Calculations on a neutral interstitial H atom (H$_\text{i}$) in ordered Cd$_{0.5}$Hg$_{0.5}$Te [#156] (relative to the pure elements, supercell of 36 atoms) with PET-OMat-S (machine-learned potential) (remark: doubtful) yield a defect formation energy of 0.80 eV.

Calculations on the (11-20) surface of TiCrC2 [R-3m] (4.4 Å film) with PBEsol (remark: doubtful) yield a surface energy per unit area of 3.24 J/m^2.

Calculations on a neutral Mo antisite on the Ti site (Mo$_\text{Ti}$) in TiMoN$_{2}$ [#187] (supercell of 36 atoms) with r2SCAN+rVV10 yield a near-Fermi-level density of states (DOS, window half-width ≈ 0.4 eV) of 0.262 states/eV per atom.

With rSCAN, we obtain for the (11-20) surface of HgZnSSe [P3m1] (8.1 Å film) (remark: doubtful: it includes the strain energy of another functional's geometry) a surface energy per unit area of 0.20 J/m^2.

With PBEsol, we obtain for the (11$\bar{2}$0) surface of YScO$_{3}$ [#161] (t$_{film}$ = 5.5 Å) an IP of 5.98 eV.

Calculations on HfS3 [P21/m] with r2SCAN yield a computed E$_{gap}$ of 1.44 eV. Measurements on it find a band gap of 2.45 eV (monoclinic P2_1/m, single crystal, UV-VIS absorption).

Calculations on LiCuS [#194] with B3LYP yield a computed E$_{gap}$ of 2.51 eV. In the lab, LiCuS (phase not stated) shows an optical gap of 2.5 eV (assuming forbidden direct transition, sputtered film, optical transmission and reflection).

With PBEsol, we obtain for a neutral interstitial Li atom (Li$_\text{i}$) in In$_{2}$GaSb$_{3}$ [#156] (supercell of 24 atoms) a displacement d$_{max}$ of the most displaced host atom of 0.112 Å.

With LDA, we obtain for the (010) surface of Co$_{3}$NiSi$_{2}$ [#11] (t$_{film}$ = 3.7 Å) a mean NN distance of 2.273 Å, a distance between the top and bottom atomic planes of the slab of 1.939 Å and a closest atom–atom distance of 2.232 Å.

Calculations on the (010) surface of monoclinic NaOH (t$_{film}$ = 8.4 Å) with LDA yield an electron affinity χ of 1.82 eV.

With LDA, we obtain for WSiC2 [R3m] a near-Fermi-level density of states (DOS, window half-width ≈ 0.2 eV) of 0.396 states/eV per atom and an average Fermi velocity of 3.363 10⁵ m/s.

With PBE, we obtain for the (11$\bar{2}$0) surface of Cd$_{2}$PCl [#156] (t$_{film}$ = 4.3 Å) a computed direct gap E$_{g}$,dir of 2.331 eV.

Calculations on the (111) surface of Ni (t$_{film}$ = 7.9 Å) with PET-OMat-S (machine-learned potential) yield a surface energy per unit area of 2.05 J/m^2. As measured, Ni (Fm-3m) has a mean surface energy of 2.28 J/m² (solid-vapor surface).

With PBE, we obtain for the (11$\bar{2}$0) surface of TaMoCN [#156] (t$_{film}$ = 5.9 Å) a work function φ of 3.84 eV.

Calculations on the (100) surface of Ti2GeSi3 [C2] (4.2 Å film) with LDA yield a near-Fermi-level density of states (DOS, window half-width ≈ 0.2 eV) of 0.679 states/eV per atom.

Calculations on a neutral Li interstitial in α-quartz SiO2 [P3121] (27-atom cell, Si-rich) with rSCAN (remark: doubtful: it includes the strain energy of another functional's geometry) yield a defect formation energy of 1.46 eV.